Calculated properties

With HISS, we obtain for monoclinic Ba2SrCu6Ga3 (C2/m) a calculated band gap of 0.00 eV.

With MN12-L, we obtain for cubic Ag4Si (Im-3m) a calculated band gap of 0.00 eV.

Calculations on monoclinic yttrium pyrogermanate (Y2Ge2O7) (C2/m) with M05 yield a calculated band gap of 7.09 eV.

Calculations on Tl2HSeBr (P21/m) (-1.2% biaxial strain in the (001) plane) with HSE06 yield a calculated band gap of 2.19 eV.

With LDA, we obtain for rhombohedral CsScS2 (R-3m) a calculated band gap of 1.44 eV.

Calculations on hexagonal TaMo2C (P6_3/mmc) with WC yield a calculated band gap of 0.00 eV.

With CAM-B3LYP, we obtain for rhombohedral NaNCO (R-3) a calculated band gap of 9.26 eV.

With vdW-DF3-opt1, we obtain for hexagonal YPd2Al (P6_3/mmc) (P = 9 GPa) a calculated band gap of 0.00 eV.

With v2-sregTM, we obtain for tetragonal Y2CuGa (P4/mmm) a calculated band gap of 0.00 eV.

With r2SCAN+D3(BJ), we obtain for tetragonal Al2SSe2 (I4_1md) a calculated band gap of 3.08 eV.

With SCAN0, we obtain for KAgZrF6 (P312) a calculated band gap of 6.33 eV.

Calculations on orthorhombic Zr2PtPdSi2 (Pmn2_1) with revTPSS yield a calculated band gap of 0.00 eV.

With AM05, we obtain for V2RhC (P63/mmc) a calculated band gap of 0.00 eV.

Experiment gives Bi2Pd (I4/mmm) a band gap of 0 eV (a metal, no gap). With MS-B86bl, we obtain for monoclinic Bi2Pd (C2/m) a calculated band gap of 0.00 eV.

Calculations on tetragonal MgSn3O4 (I4mm) with rVV10 yield a calculated band gap of 1.51 eV.

With HSE06, we obtain for monoclinic Na2ScBiS4 (P2/m) a calculated band gap of 2.70 eV.

Calculations on Rb6OPo2 (P-3m1) with HSE06 yield a calculated band gap of 1.98 eV.

In the lab, unstrained Mo (Im-3m) shows a band gap of 0 eV (a metal, no gap). Calculations on Mo (Im-3m) (-0.5% uniaxial strain along [110]) with HSE06 yield a calculated band gap of 0.00 eV.

With TPSS, we obtain for tetragonal ordered Sr0.5Ca0.5RuSi0.75Ge0.25 (I4mm) a calculated band gap of 0.00 eV.

Calculations on orthorhombic TiV6Ga (Amm2) with HSE06 yield a calculated band gap of 0.00 eV.

As measured, unstrained Si (Ia-3) has a band gap of 0.03 eV (far-infrared transmission). Calculations on silicon-III (uniaxial strain ∥ [111]: +2.4%, transverse dimensions constant) with LDA yield a calculated band gap of 0.00 eV.

Calculations on Nb2WMo (F-43m) with HSE06 yield a calculated band gap of 0.00 eV.

Calculations on tetragonal Co2NiAl (P4/mmm) (P = 6 GPa) with PBEsol yield a calculated band gap of 0.00 eV.

As measured, unstrained VC0.5 (alloy, orthorhombic, Pbcn) has a band gap of 0 eV (a metal, no gap). Calculations on trigonal CV2 (P-3m1) (uniaxial [11-20] strain of +2.4%) with HSE06 yield a calculated band gap of 0.00 eV.